First-principles data

| compound | symmetry | system | method | remark | result | experiment |
|---|---|---|---|---|---|---|
| Ca3SiO5 | P-43m | - | evGW0@r2SCAN | - | calculated E_g (direct) 5.635 eV | - |
| A-type O3Y2 | - | +1.5% uniaxial strain parallel to [1-100] | M06-SX | - | calculated E_g (direct) 6.324 eV | unstrained O3Y2 (Ia-3): band gap 5.6 eV (approximate value) |
| Ge3Si | P-4m2 | at 2 GPa | hybrid DFT (HSE06) | - | calculated E_g (direct) 1.235 eV | - |
| perovskite KZnF3 | Pm-3m | +3% biaxial strain in the (001) plane | hybrid DFT (HSE06) | - | calculated E_g (direct) 7.664 eV | - |
| In2N4ScY | Pmm2 | -2% uniaxial strain parallel to [001] | evGW0@r2SCAN | - | calculated E_g (direct) 2.680 eV | - |
| LaO8Ta2Y | P2 | - | N12 | - | calculated E_g (direct) 4.135 eV | - |
| Ga3AlN4 | P3m1 | - | hybrid DFT (HSE06) | - | calculated E_g (direct) 3.642 eV | Ga3AlN4 (alloy, P63mc): band gap 3.95 eV (film, 106 nm, 300 K, spectroscopic ellipsometry) |
| AlBr4Cu | I-4 | at the lattice parameters of CuAlCl4 | PBEsol0 | - | calculated E_g (direct) 4.987 eV | unstrained AlBr4Cu (P-42c): optical gap 4.39 eV (powder, diffuse reflectance onset) |
| AsRuV | F-43m | - | DFT (r2SCAN) | - | calculated E_g (direct) 1.362 eV | - |
| AcH6Rh | R-3m | - | DFT (r2SCAN) | - | calculated E_g (direct) 2.831 eV | - |
| GeSi | R-3m | (0001)-plane biaxial strain: +0.75% | hybrid DFT (HSE06) | - | calculated E_g (direct) 1.143 eV | - |
| CdMg4Se6Zn | P2/m | - | hybrid DFT (HSE06) | - | calculated E_g (direct) 1.792 eV | - |
| AsBSi2 | I-42d | - | hybrid DFT (HSE06) | - | calculated E_g (direct) 0.619 eV | - |
| Hf2O7Sc2 | C2/m | at the lattice parameters of In2Hf2O7 | DFT (LDA) | - | calculated E_g (direct) 4.389 eV | - |
| AgCuO2 | C2/m | - | HSEsol+SOC | doubtful | calculated E_g (direct) 0.932 eV | - |
| AuLaSn | F-43m | - | OFR2 | - | calculated E_g (direct) 0.387 eV | - |
| BaGa4O10Pb3 | P1 | - | hybrid DFT (HSE06) | - | calculated E_g (direct) 3.524 eV | - |
| In2O3 | P63/mmc | - | r2SCAN0 | - | calculated E_g (direct) 3.690 eV | In2O3 (bixbyite, Ia-3): band gap 2.9 eV |
| MoN3Y | Ama2 | (010)-plane biaxial strain: -1.5% | GLLB-SC | - | calculated E_g (direct) 2.532 eV | - |
| HgS | Pmmn | at the lattice parameters of HgSe | hybrid DFT (HSE06) | - | calculated E_g (direct) 0.774 eV | unstrained HgS (hexagonal, P3121): band gap 2.0 eV (300 K) |
| beta′-MoO3 | - | sheared by +4.5% between the [010] and [001] axes | hybrid DFT (HSE06) | - | calculated E_g (direct) 2.877 eV | MoO3 (orthorhombic alpha-MoO3, Pnma): smallest direct gap 3.2 eV (nanostructure, diffuse reflectance spectroscopy) |
| Cl6K2Pb | P-3m1 | - | HISS+SOC | - | calculated E_g (direct) 3.264 eV; elastic modulus C11 24.72 GPa; elastic modulus C12 8.72 GPa; elastic modulus C13 0.16 GPa; elastic modulus C33 5.22 GPa; elastic modulus C44 -2.94 GPa | - |
| AgAlS2 | P3m1 | (11-20)-plane biaxial strain: +0.75% | hybrid DFT (HSE06) | - | calculated E_g (direct) 3.040 eV | unstrained AgAlS2 (chalcopyrite, I-42d): band gap 3.13 eV |
| Al5AsP2Sb2 | R3m | (0001)-plane biaxial strain: -3% | MGGAC | - | calculated E_g (direct) 1.718 eV | - |
| Ga4P3As | Amm2 | - | hybrid DFT (HSE06) | - | calculated E_g (direct) 2.151 eV | - |
| AlNbO4 | P21/c | - | RS-DDH | - | calculated E_g (direct) 3.650 eV | - |
| Cd3MgSeTe3 | Pmm2 | - | hybrid DFT (HSE06) | - | calculated E_g (direct) 1.737 eV | - |
| GaAlS2Se | Cm | - | mTASK | - | calculated E_g (direct) 3.530 eV | - |
| Bi2S3 | R-3c | +0.8% uniaxial strain along [0001] | DFT (PBEsol) | - | calculated E_g (direct) 1.256 eV | Bi2S3 (Pnma): smallest direct gap 1.7 eV (electrodeposited film) |
| GeSi7 | Cm | - | GLLB-SC | - | calculated E_g (direct) 1.306 eV | - |
| AuK5O2Te | P4/mmm | - | hybrid DFT (HSE06) | - | calculated E_g (direct) 2.599 eV | - |
| Ca5SSe4 | Immm | - | GW (G0W0@r2SCAN) | doubtful: differences from other cells or methods may come from unequal k-meshes, smearings or other settings | calculated E_g (direct) 3.961 eV | - |